1. tetragonal Pb6SnSe2Te5 (I4mm, no. 107), As_{Te} (site 1 of 5), doped with 10% arsenic: DFT-r2SCAN calculated widest band gap in the vicinity of the Fermi level 0.528 eV, calculated electronic gap between occupied and empty levels 0.000 eV
2. 3C-SiC, Fe_{Si}, 1 of 27 replaced: CAM-B3LYP calculated widest band gap in the vicinity of the Fermi level 5.135 eV, calculated electronic gap between occupied and empty levels 5.135 eV [expt.: undoped SiC (F-43m): band gap = 2.3 eV]
3. wurtzite-derived BeSiN2, Pt_{Be}, 1 of 8 replaced: DFT-PBEsol calculated widest band gap in the vicinity of the Fermi level 2.775 eV, calculated electronic gap between occupied and empty levels 0.039 eV
4. HfZr2S4Se2 (P-3m1): v2-sregTM calculated widest band gap in the vicinity of the Fermi level 0.730 eV, calculated electronic gap between occupied and empty levels 0.730 eV
5. chalcopyrite ZnSiAs2 (I-42d): DD-PBE0 calculated widest band gap in the vicinity of the Fermi level 1.526 eV, calculated electronic gap between occupied and empty levels 1.526 eV [expt.: band gap = 1.7 eV (chalcopyrite, 300 K, direct)]
6. monoclinic HfTi2GeO8 (Cm, no. 8), Bi_{Ti} (5-fold site), 1 of 6 replaced: DFT-HSE06 calculated widest band gap in the vicinity of the Fermi level 1.656 eV, calculated electronic gap between occupied and empty levels 1.181 eV, total spin moment m_s of the cell 1 μ_B, highest spin magnetic moment among all atomic sites 0.228 μ_B
7. Hf2ZrS3Se3 (R3), Bi substituting for Zr, 1 in 4: DFT-HSE06 calculated widest band gap in the vicinity of the Fermi level 1.639 eV, calculated electronic gap between occupied and empty levels 0.000 eV
8. rhombohedral ZrNb3O6 (R-3, no. 148): MS0 calculated widest band gap in the vicinity of the Fermi level 1.188 eV, calculated electronic gap between occupied and empty levels 1.188 eV